Simulation summary

## Al2 Se1 Te2 (No. 166)
LDA results
volume: 24.3 Å^3/atom

## B1 Mo3 (No. 63)
PBE results
remark: doubtful: it includes the strain energy of another functional's geometry
ΔH_f: -0.19 eV atom⁻¹

## C2 Cr1 N2 W3 (No. 42), +2.4% equibiaxial strain in (001), other strain components zero
SevenNet-0 (machine-learned potential) results
E_strain: 25.50 meV atom⁻¹
average in-plane normal stress (+ tensile, − compressive): 16.21 GPa

## K4 O4 Pb1 (No. 2)
r²SCAN results
largest O–ligand distance in the first coordination shell: 2.097 Å

## 15R-SiC (No. 160), (0001) biaxial strain, ε = +1.5%
BLYP results
computed band gap: 2.15 eV
experimental value: unstrained SiC (15R, R3m): band gap 2.99 eV (4.2 K)

## Fe1 Pt3 (No. 123), (001) biaxial strain, ε = +1.2%
LDA (VWN) results
net magnetization: 0.00 Bohr magnetons per atom
experimental value: unstrained Fe0.25Pt0.75 (alloy, Fm-3m): saturation moment per atom 0.94 μB (4.2 K, magnetization)

## RbNbF3 (Pm-3m), -1.2% uniaxial strain along [110]
PBE results
mean density of states in a window of roughly ±0.2 eV centred on E_F: 1.230 states/eV per atom
E_strain: 0.038 meV atom⁻¹
σ (uniaxial, tension positive): 0.058 GPa

## Nb1 O6 Sb1 Sn2 (No. 25)
r²SCAN results
ΔH_f: -1.56 eV atom⁻¹